When a nanosheet of molybdenum disulfide (two monolayers stacked with a 180° twist, sulfur over hollow sites) is calculated with MS2, the computed minimum direct band gap is 1.783 eV. We ran r²SCAN on a nanosheet of Bi2Se2Te and found that its E_vac − E_VBM is 6.16 eV. We ran PET-OMAD-S (machine-learned potential) on Mg2ZnCdHg2Te6 (Pmm2) (1/1 SL) and found that its formation enthalpy is -0.44 eV per atom. We ran GLLB-SC on Cd3STeSe (Pmm2) (1/1 SL) and found that its direction-averaged hole mass mh (harmonic mean) is 0.263 mₑ. We ran DFT-LDA on AgYF4 (R-3m) and found that its direction-averaged hole mass mh (harmonic mean) is 3.102 mₑ. When Bi4O4TeS (P4/mmm) (1 + 1 superlattice) is calculated with GGA-PBE, the crystallographic density Dx is 8.994 g/cm^3, the mean nearest-neighbour distance is 2.549 angstrom, the length of lattice vector a is 3.945 angstrom, the lattice constant c is 12.57 angstrom, the average distance d_avg from Te to the 22 nearest atoms is 3.775 angstrom and the average distance d_avg from S to the 22 nearest atoms is 3.606 angstrom. When TaWN2 (P-6m2) is calculated with r²SCAN, the volume per atom is 10.5 Å³ per atom. We ran MEAM (force field) on hcp palladium (P63/mmc) and found that its volume per atom is 14.7 Å³ per atom. In experiments on Pd (Fm-3m), the volume is 14.75 Å³/atom (diffraction). We ran rSCAN on SnGe3 (Pmn21) (remark: doubtful: it includes the strain energy of another functional's geometry) and found that its formation enthalpy is 0.06 eV per atom. We ran HSE06@PBE on a nanosheet of thallium(I) oxide (2L, parallel, top-layer Tl over bottom-layer O) and found that its E_vac − E_VBM is 5.26 eV. When Cu4TiS4 (I-42m) is calculated with GGA-PBE, the formation enthalpy is -0.62 eV per atom. We ran r2SCAN+D3(BJ) on a nanosheet of GaCBr (parallel-stacked bilayer, Br on top of Br) (remark: doubtful) and found that its DOS within ~0.2 eV of EF is 0.126 states/eV per atom.